According to AM05, the (11-20) surface of PbCdSnTe3 in P3m1 (6.6 Å film) (remark: doubtful: the cell's symmetry or starting geometry may have kept it from a lower structure) has a theoretical lowest direct bandgap of 0.566 eV.

At the PBE0@PBE level, the (010) surface of Be₃ZnO₄ in Amm2 (6.8 Å film) shows a theoretical lowest direct bandgap of 2.853 eV.

At the PBE+D3(BJ) level, Mo₃S₄SeTe in Cm shows a theoretical lowest direct bandgap of 1.339 eV.

At the DFT (r2SCAN) level, GaSBr in Pmmn shows a theoretical lowest direct bandgap of 1.771 eV.

In experiments on bulk ZnGeN2 (beta-NaFeO2-type orthorhombic, Pna21), the band gap is 3.4 eV (powder, UV-vis diffuse reflectance). According to HSE06@PBE, the (100) surface of orthorhombic zinc germanium nitride in Pna2₁ (11.0 Å film) has a theoretical lowest direct bandgap of 2.166 eV.

At the DFT (LDA) level, the (100) surface of In₂AlN₃ in Cmc2₁ (10.3 Å film) shows a theoretical lowest direct bandgap of 0.829 eV.

According to rev-vdW-DF2, a sheet of ZrPtS₂Se₂ in Pm (1 layer) has a theoretical lowest direct bandgap of 0.963 eV.

According to HSE06@PBE, sodium yttrium sulfide (NaYS₂) in R3̄m has a theoretical lowest direct bandgap of 4.263 eV.

At the HSE06@PBE level, the (001) surface of Rb₂CaH₄ in I4/mmm (14.6 Å film) shows a theoretical lowest direct bandgap of 4.327 eV.

At the PBE0@PBE level, β-germanium nitride shows a theoretical lowest direct bandgap of 4.375 eV.

In experiments on bulk LiNbO3 (R3c), the smallest direct gap is 4.0 eV (single crystal, 298 K, direct transition). According to hybrid DFT (HSE06), the (112̄0) surface of ferroelectric lithium niobate (7.7 Å film) has a theoretical lowest direct bandgap of 4.013 eV.

According to HSE06@PBE, the (112̄0) surface of ordered Cs₀.₅K₀.₅Br in P3̄m1 (7.1 Å film) has a theoretical lowest direct bandgap of 4.957 eV.

At the WC level, the (100) surface of MgCd2S3 in Pmn21 (8.2 Å film) shows a theoretical lowest direct bandgap of 2.299 eV.

According to rVV10, a sheet of 3R-molybdenum disulphide in R3m (4 layers) has a theoretical lowest direct bandgap of 1.424 eV.

According to DFT (PBEsol), the (010) surface of ScCu₃In₂O₆ in C2/m (9.8 Å film) has a theoretical lowest direct bandgap of 0.703 eV.

At the DFT (LDA) level, a sheet of MgPbO2 in P4mm (1 layer) shows a theoretical lowest direct bandgap of 3.384 eV.